DFT results

formula  symmetry  system  functional  remark  ionization potential [eV]  lab value
NaAgCo2O4  C2/m, No. 12  (010) slab, thickness t = 7.2 Å  DFT-PBE  doubtful: the cell isn't fully relaxed  3.72  -
Cd2SSe  R3m, No. 160  (11-20) slab, thickness t = 4.2 Å  AM05  -  5.90  -
beta-GaSe  -  2D form, 4 monolayers  optB86b-vdW  -  5.38  GaSe (P-6m2): ionisation energy 5.4 eV (ultraviolet photoemission in ultrahigh vacuum)
orthorhombic tridymite (SiO2)  C2221, No. 20  (110) slab, thickness t = 13.1 Å  DFT-PBEsol  -  6.46  SiO2 (amorphous): ionisation energy 9.4 eV
Pb2SSe  P4/mmm  (110) surface, 12.0 Å film  WC  -  4.41  -
SnSi3H  -  sheet  vdW-DF-cx  -  4.76  -
In2NAs  R3m  (11-20) surface, 7.7 Å film  DFT-PBEsol  -  4.83  -
In3Ga2P4As  Imm2, No. 44  (010) slab, thickness t = 4.1 Å  DFT-PBEsol  -  5.03  -